formula	symmetry	case	functional	remark	result	experiment
ε-Ag3Sn	Pmmn	(100) surface, 9.5 Å film	MACE-MPA-0 (machine-learned potential)	-	surface energy 0.58 J/m2	-
Ga2AlPAs2	Imm2	(010) surface, 5.9 Å film	PBEsol+D3	-	surface energy 0.90 J/m2	-
La2Al3In	Pmm2	Zn substituting for Al (next to 2 Al and 1 In), 8.33% Zn	PBEsol	-	density of states within about 0.4 eV of the Fermi level 0.600 states/eV per atom	-
Ga2AlP2As	P3m1	Te substituting for As, 1 in 4	PBEsol	-	theoretical widest gap near the Fermi level 1.115 eV; theoretical gap between filled and empty levels 0.000 eV	-
Bi₃SbSe₂Te₄	Pm	2D sheet, 1L	PBE+D3(BJ)	-	mean distance to the nearest neighbour 2.987 Å; height between the outermost atoms 7.482 Å; lattice constant a 4.240 Å; lattice constant b 7.356 Å	-
TaN	-	(10-10) film, about 8 Å thick, with W for the outermost Ta	PBE	-	work function 4.49 eV	-
cubic antiperovskite OPbSr₃	-	-	PBE+D3(BJ)	-	bulk modulus 47 GPa	-
Ti	-	(0001) slab, approximately 9 Å thick, with Ta on the outermost Ti sites	PBE	-	density of states within about 0.2 eV of the Fermi level 1.744 states/eV per atom	-
eta-AuSn₄	Ccce	(001) surface plane, thickness t = 10.0 Å	PBEsol	doubtful	density of states within about 0.2 eV of the Fermi level 0.466 states/eV per atom	-
ordered GeS₀.₅Se₀.₅	Pmc2₁	2D sheet, N = 3 layers	GLLB-SC	-	theoretical smallest direct gap 1.824 eV	bulk GeS0.5Se0.5 (alloy, Pnma): smallest direct gap 1.38 eV (polarised absorption and photoreflectance)
Al₂Co₃GeO₈	Imm2	-	PBEsol	-	lattice constant a 5.565 Å; lattice constant b 5.800 Å; lattice constant c 8.306 Å	-
K2Be2AsP	P-6m2	neutral Be-on-As antisite, 24-atom cell	TPSS	doubtful	net spin moment of the cell 0.930 μB; largest spin moment on one atom 0.102 μB	-
Br₃ClLiNa₃	R3m	-	PBEsol	doubtful: it includes the strain energy of another functional's geometry	energy of mixing from Na3LiBr4 and Na3LiCl4 in the P-43m structure 1.727 meV/atom	-
Mo₂PdPt₃	Pmm2	(110) surface plane, thickness t = 6.7 Å	PBE	doubtful: it includes the strain energy of another functional's geometry	surface energy 2.04 J/m2	-
rock-salt HfN	Fm3̄m	-	PW91	doubtful: it includes the strain energy of another functional's geometry	energy of formation -1.72 eV/atom	formation enthalpy -369.4 kJ/mol (NaCl type)
MoSe₂Te₂W	P3m1	neutral H at an interstitial site (Hᵢ), 24-atom supercell, referenced to the pure elements	PBEsol	doubtful: it includes the strain energy of another functional's geometry	defect formation energy 0.73 eV	-
ordered InSe₀.₆₂₅S₀.₃₇₅	Cm	2D sheet, N = 2 layers	PBE+D3(BJ)	-	cleavage energy 0.31 J/m2	-
MoS₃SeTa	P3m1	As-for-S substitution (AsS) (site 3 of 3), 1 in every 12 substituted	vdW-DF2	-	density of states within about 0.4 eV of the Fermi level 0.384 states/eV per atom	-
ordered Sn₀.₅Ge₀.₂₅Si₀.₂₅	P3m1	(112̄0) surface plane, slab thickness 4.2 Å, H-passivated	r2SCAN	-	surface energy relative to the bulk and H2 molecules 0.185 J/m²	-
Pt₂SSeTe₂	Pm	neutral interstitial Se (Seᵢ), 24-atom host supercell	r2SCAN	-	density of states within about 0.4 eV of the Fermi level 0.367 states/eV per atom	-
diamond cubic Sn	-	P substitutional (PSn), 1 in every 32 substituted	r2SCAN	-	density of states within about 0.4 eV of the Fermi level 0.122 states/eV per atom	-
CNNbZr	R3m	neutral Zr on the Nb site (ZrNb), 28-atom supercell, referenced to the pure elements	PET-OMat-S (machine-learned potential)	-	defect formation energy -1.26 eV	-
ordered Ga₀.₅Al₀.₅Bi	P3m1	-	optB88-vdW	-	shear modulus (Hill average) 20.56 GPa; Young's modulus (Hill average) 51.93 GPa; elastic constant C11 66.87 GPa; elastic constant C12 25.63 GPa; elastic constant C13 16.27 GPa; elastic constant C33 78.47 GPa	-
Al₃As₄Ga₂Sb	R3m	(112̄0) surface plane, thickness t = 8.2 Å	PBE	-	ionization energy 5.04 eV	-